DFT results

- Si2N2O [Cmc21, No. 36], P = 4 GPa: SCAN mean atomic volume 11.4 A^3/atom; vs expt.: Si2N2O (Cmc21) at ambient pressure: volume 11.70 Å³/atom (diffraction)
- ordered Ta0.5Nb0.5W [C2/m, No. 12], C2/m configuration, 44% heteroatomic pairs: DFT (PBEsol) mean atomic volume 16.5 A^3/atom
- ordered AlP0.5Sb0.5 [R3m, No. 160]: DFT (PBEsol) mean atomic volume 24.6 A^3/atom
- Ir2Nd2O7 [Fd-3m, No. 227]: SevenNet-l3i5 (machine-learned potential) mean atomic volume 13.1 A^3/atom
- BaSeO4 [F-43m, No. 216], P = 10 GPa: DFT (r2SCAN) mean atomic volume 15.9 A^3/atom; vs expt.: BaSeO4 (Pnma) at ambient pressure: volume 15.63 Å³/atom (293 K, diffraction)
- hcp Ni [P63/mmc, No. 194], ferromagnetic (0001) sheets with alternating magnetization: DFT (PBE) mean atomic volume 10.9 A^3/atom; vs expt.: Ni (Fm-3m): volume 10.94 Å³/atom (diffraction)
- ordered In0.25Ga0.75N [P-43m, No. 215]: GFN1-xTB (tight binding) mean atomic volume 13.8 A^3/atom
- RuFe2Pt [P4/mmm]: DFT (PBE) (remark: not the ground state) mean atomic volume 13.7 A^3/atom
- Al9Co3Nd2 [Cmcm, No. 63]: DFT (PBE) mean atomic volume 16.4 A^3/atom
- TaNbP2 [Imm2], +1% biaxial strain in the (100) plane: PET-OMat-S+D3(BJ) (machine-learned potential) mean atomic volume 15.7 A^3/atom
- Pb3Sn2Ge5 [I-4m2, No. 119]: DFT (PBEsol) mean atomic volume 30.4 A^3/atom
- Au6CTe [P-6m2]: DFT-LDA mean atomic volume 18.0 A^3/atom
- Ga3P2As [P3m1, No. 156]: GFN1-xTB (tight binding) mean atomic volume 23.0 A^3/atom
- Sn8PtPd [C222, No. 21], [100] axis strained uniaxially by -1.5%: PET-MAD-S 1.6 (machine-learned potential) mean atomic volume 24.0 A^3/atom
- NiAs-type MnSe [P63/mmc, No. 194]: DFT (r2SCAN) mean atomic volume 19.7 A^3/atom; vs expt.: MnSe (P63mc): volume 24.70 Å³/atom (diffraction)
- ordered CdSe0.25S0.25Te0.5 [P4/mmm, No. 123]: DFT (PBEsol) mean atomic volume 24.3 A^3/atom
- ordered MgSn0.5Si0.5O3 [R3, No. 146], [0001] axis strained uniaxially by +3%: DFT (PBEsol) mean atomic volume 10.2 A^3/atom
- Al3Ta2Sc2 [P6/mmm, No. 191]: DFT (PBEsol) mean atomic volume 17.8 A^3/atom
- ordered Ga0.75Al0.25N [Pm, No. 6], (001) in-plane biaxial strain of -1%: PET-OMat-S (machine-learned potential) mean atomic volume 11.3 A^3/atom
- ZnK4P2 [R-3m, No. 166]: PET-OMat-S (machine-learned potential) mean atomic volume 34.9 A^3/atom; vs expt.: volume 34.53 Å³/atom (diffraction)
- SrZrO3 [Pnma]: MACE-MPA-0+D3(BJ) (machine-learned potential) mean atomic volume 14.1 A^3/atom; vs expt.: volume 13.79 Å³/atom (diffraction)
- phenacite-type Ge3N4, input structure in space group P63/m: DFT (PBE) mean atomic volume 12.7 A^3/atom
- zinc-blende SiGe [F-43m], +2% uniaxial strain along [111]: Tersoff (force field) mean atomic volume 21.5 A^3/atom
- CrWO6 [P4mm, No. 99]: PET-OMat-S (machine-learned potential) (remark: doubtful: it relaxed to a cell whose proportions differ from the given one's by over 8%) mean atomic volume 13.5 A^3/atom
- alpha-NaS, (0001) in-plane biaxial strain of -1%: PET-OMAD-S+D3(BJ) (machine-learned potential) mean atomic volume 20.5 A^3/atom; vs expt.: unstrained NaS (R-3m): volume 26.23 Å³/atom (diffraction)
- NiPtCoFe [Pm, No. 6]: EAM (force field) mean atomic volume 11.8 A^3/atom
- CoCaO2 [P4/mmm, No. 123], [100] axis strained uniaxially by -0.8%: DFT (PBE) mean atomic volume 11.8 A^3/atom
- Ni5CoFeMn [Pmm2, No. 25], (001) in-plane biaxial strain of +0.5%: MACE-MPA-0 (machine-learned potential) mean atomic volume 11.4 A^3/atom
- WCuBa2O6 [I4/mmm, No. 139]: DFT (r2SCAN) mean atomic volume 13.5 A^3/atom; vs expt.: WCuBa2O6 (I4/m): volume 13.37 Å³/atom (diffraction)
- SnCdAs2 [P3m1, No. 156], P = 3 GPa: PET-OMat-S (machine-learned potential) mean atomic volume 28.2 A^3/atom
- Ru2CoNiSi8 [C2/m]: DFT (PBE) mean atomic volume 14.1 A^3/atom
- MgZnO2 [P-4m2], -1.2% biaxial strain in the (001) plane: MACE-MPA-0 (machine-learned potential) mean atomic volume 12.2 A^3/atom